DFT results

| Formula | Symmetry | System | measured | Functional | Remark | Atomic volume [Å³ per atom] |
|---|---|---|---|---|---|---|
| FeTe (iron telluride) | Fm-3m, #225 | - | FeTe (P63/mmc): volume 17.67 Å³/atom (diffraction) | WC | not the ground state | 20.2 |
| Ni5Cu3 | R-3m | - | - | EAM (force field) | - | 11.2 |
| GdScO3 | P63/mmc | - | GdScO3 (Pnma): volume 12.47 Å³/atom (diffraction) | r2SCAN meta-GGA | - | 13.9 |
| In3GaP3As | Cm, #8 | - | - | PET-OMAD-S (machine-learned potential) | - | 24.7 |
| La3Cu3Sb4 | I-43d | at 6 GPa | - | PET-OMAD-S (machine-learned potential) | - | 21.7 |
| CaLiGe | P63/mmc, #194 | - | - | PET-OMat-S (machine-learned potential) | - | 21.8 |
| CoNiFeCu | Pmm2, #25 | +1.5% biaxial strain in the (001) plane | - | DFT (PBEsol) | - | 11.0 |
| MnCr2SiSe6 | R3, #146 | - | - | MACE-MPA-0 (machine-learned potential) | - | 20.4 |
| Co2Pt3Ni2 | I4mm | - | - | PET-OMat-S (machine-learned potential) | - | 13.0 |
| La2SSe2 | C2/m, #12 | - | - | PET-MAD-S 1.6 (machine-learned potential) | - | 33.1 |
| SrBiSeS | R3m, #160 | - | - | DFT (PBEsol) | - | 27.4 |
| SrN6 | Fddd | - | - | r2SCAN meta-GGA | - | 14.9 |
| TaTi3Al8 | Cm | - | - | r2SCAN meta-GGA | - | 15.7 |
| HfGeO4 (hafnium germanate) | I-4m2, #119 | - | HfGeO4 (I41/a): volume 10.34 Å³/atom (diffraction) | DFT (PBEsol) | - | 12.3 |
| V2Re7 | P-3m1, #164 | -1.6% biaxial strain in the (0001) plane | - | r2SCAN meta-GGA | - | 14.1 |
| Nb3WFe2 | P4/mmm | no spin | - | DFT (PBEsol) | - | 14.7 |
| WIn2OF5 | I4mm, #107 | at 3 GPa | - | r2SCAN meta-GGA | - | 16.3 |
| CsTlIn2ICl3 | P1, #1 | P1 order with 45% unlike pairs | - | HSE06 hybrid DFT | - | 39.4 |
| Nb4CoPt3Al4 | Pm, #6 | -1.6% uniaxial strain along [010] | - | PET-OMAD-S (machine-learned potential) | - | 15.2 |
| BaSrZnLaTe4 | P2/m, #10 | - | - | HSE06 hybrid DFT | - | 35.3 |
| Au3Cu7 | C2/m, #12 | - | - | r2SCAN meta-GGA | - | 13.4 |
| ZnHg4Se2Te3 | I-4m2 | - | - | r2SCAN meta-GGA | - | 31.7 |
| ScCuGe | P63/mmc, #194 | - | - | r2SCAN meta-GGA | - | 16.5 |
| Rb2CdGeTe4 | I-42m, #121 | - | - | DFT (PBEsol) | - | 34.1 |
| UFe4Si4 | I4/m, #87 | +1.2% biaxial strain in the (001) plane | - | PET-OMat-S (machine-learned potential) | not the ground state | 14.0 |
| fcc Ar | Fm-3m | at 3 GPa | - | vdW-DF3-opt2 | - | 26.7 |
| Mg3ZnGe2Si2O12 | P1, #1 | - | - | SevenNet-l3i5+D3(BJ) (machine-learned potential) | - | 10.7 |
| Ag2VPO6 | C2/m, #12 | - | volume 12.33 Å³/atom (diffraction) | PET-MAD-S 1.6 (machine-learned potential) | - | 12.3 |
| Lu3Cu3SeS5 | P31m | - | - | HSE06 hybrid DFT | - | 20.4 |
| KNaSr2Cl6 | R3 | +2.25% uniaxial strain along [11-20] | - | HSE06 hybrid DFT | - | 31.8 |
| cubic antiperovskite Na3SeH | - | - | - | DFT (PBEsol) | - | 18.2 |
| La2InGaC2O2 | P3m1, #156 | - | - | DFT (PBEsol) | - | 16.3 |